First-principles data

Within GGA-PBEsol, ordered Ba1.5Sr0.5N2I (P1) (remark: without LO-TO splitting) is found to have an ω_max(Γ) of 1298 cm⁻¹.
In experiments on unstrained Cu3PS4 (Pmn21), the highest zone-centre phonon is 539 cm⁻¹ (298 K, A' mode, IR and Raman). enargite-type copper(I) tetrathiophosphate (-1% biaxial strain in the (010) plane) was studied in GGA-PBEsol (remark: without LO-TO splitting), where its ω_max(Γ) equals 498 cm⁻¹.
V4W (R-3m) was studied in GGA-PBEsol (remark: without LO-TO splitting), where its ω_max(Γ) equals 267 cm⁻¹.
Zr3S2Se4 (R3) (at 1.5 GPa) was studied in GFN1-xTB (tight binding) (remark: doubtful: it relaxed to a cell whose proportions differ from the given one's by over 8%; without LO-TO splitting), where its ω_max(Γ) equals 268 cm⁻¹.
Within r2SCAN meta-GGA, YScAu2Ge2 (P3m1) (+1.6% biaxial strain in the (0001) plane) (remark: without LO-TO splitting) is found to have an ω_max(Γ) of 231 cm⁻¹.
ordered BeHgS0.5Te1.5 (Pmm2) was studied in vdW-DF2 (remark: without LO-TO splitting), where its ω_max(Γ) equals 441 cm⁻¹.
Within PET-OMat-S (machine-learned potential), K2YSbTe4 (P2/m) (remark: without LO-TO splitting) is found to have an ω_max(Γ) of 166 cm⁻¹.
orthorhombic copper germanium selenide was studied in PET-MAD-S 1.6 (machine-learned potential) (remark: without LO-TO splitting), where its ω_max(Γ) equals 263 cm⁻¹.
Within r2SCAN meta-GGA, TaNbPd3 (Cmcm) (remark: without LO-TO splitting) is found to have an ω_max(Γ) of 228 cm⁻¹.
In the lab, unstrained BiVO4 (I41/amd) shows a highest zone-centre phonon of 858 cm⁻¹ (Raman). tetragonal zircon BiVO4 (I41/amd) (-0.8% uniaxial strain along [100]) was studied in MACE-MPA-0 (machine-learned potential) (remark: without LO-TO splitting), where its ω_max(Γ) equals 871 cm⁻¹.
Experiment gives Sb2Te (P-3m1) a highest zone-centre phonon of 162 cm⁻¹ (film, Raman at room temperature). hexagonal Sb2Te was studied in BEEF-vdW (remark: without LO-TO splitting), where its ω_max(Γ) equals 169 cm⁻¹.
ZrPd2Au (I4/mmm) (at 20 GPa) was studied in HSE06 hybrid DFT (remark: without LO-TO splitting), where its ω_max(Γ) equals 214 cm⁻¹.